Crystal; Space group; Case; Method; Remark; Result; measured
ordered Ga0.75Al0.25N; P3m1; +1% axial strain in the [0001] direction; GFN1-xTB (tight binding); -; "E_strain 0.697 meV per atom; σ (uniaxial, tension positive) 1.736 GPa"; -
MoPbO3Se; Amm2; -; MACE-MPA-0 (machine-learned potential); -; V/N 21.0 Å3/atom; -
ordered ZrS0.5SeTe0.5; -; free-standing 2D crystal, biaxial in-plane strain ε = -1%; DFT (LDA); doubtful; density of states N(E) averaged over approximately EF ± 0.2 eV 0.167 states/eV per atom; -
TaIrAl2; I-4m2; +2.4% uniaxial strain along [110]; DFT (LDA); -; "density of states at the Fermi level 0.578 states/eV per atom; mean carrier speed at the Fermi energy 3.416 10⁵ m/s"; -
Hf3Si3N8; R3; [0001]–[1-100] shear strain: +3.38%; DFT-PBEsol; -; calculated E_gap 2.70 eV; -
Al3AsSb2; P3m1; -; PBEsol0; -; calculated Eg^dir 1.653 eV; -
Cd4AlVO8 (cadmium aluminum vanadium oxide); P2/m; -; SevenNet-l3i5 (machine-learned potential); -; bulk modulus B0 132 GPa; -
BaCaTiO4; I4mm; -; LDA+U; -; hole effective mass (harmonic mean over directions) 1.361 m0; -
Cu3TaAs2I2; Cmm2; at 3 GPa; PET-MAD-S 1.6 (machine-learned potential); -; V/N 23.2 Å3/atom; -
ordered Ta0.5Nb0.5N; Pmm2; 50% unlike-species pairs, Pmm2 ordering; DFT-PBE; -; "density of states N(E) averaged over approximately EF ± 0.4 eV 0.084 states/eV per atom; energy per atom referenced to the Pmm2-ordered phase with 17% unlike pairs -2.536 meV per atom"; -
Mg5LaY4; P4/mmm; -; PET-OMAD-S (machine-learned potential); -; "arithmetic mean of the Voigt and Reuss shear moduli 18.13 GPa; E_Hill 47.06 GPa; elastic tensor component C11 46.99 GPa; elastic tensor component C12 34.13 GPa; elastic tensor component C13 35.36 GPa; elastic tensor component C33 45.84 GPa"; -
SrTiO3 (STO); P4mm; P = 6 GPa; rigid-ion Morse (force field); -; V/N 11.7 Å3/atom; SrTiO3 (Pm-3m) at ambient pressure: volume = 11.91 Å³/atom (diffraction)
NbTi2MoS8 (niobium titanium molybdenum sulfide); P-6m2; -1.6% axial strain in the [11-20] direction; PBE+D3(BJ); -; "lattice constant c 23.60 Å; D_calc 4.181 g/cm³; average distance from each atom to its closest neighbor 2.418 Å; shortest Nb–neighbor distance in the first coordination shell 2.449 Å; longest Nb bond length in the first coordination shell 2.460 Å; average transverse strain 0.429 %"; -
ordered Sn0.25Ge0.125Si0.625; Cm; -; GFN1-xTB (tight binding); -; Debye characteristic temperature from elastic data 322.3 K; -
ZrSiO4; P-421m; -; HSEsol; -; calculated E_gap 4.31 eV; ZrSiO4 (I41/amd): band gap = 7.1 eV (estimate from synchrotron-excited luminescence spectra)
RbKAs2F12; P-1; -; DFT-PBEsol; -; "lattice parameter along the a axis 5.000 Å; cell parameter along the b axis 5.003 Å; lattice constant c 10.03 Å; D_calc 3.433 g/cm³; average distance from each atom to its closest neighbor 1.903 Å; shortest As–neighbor distance in the first coordination shell 1.751 Å"; -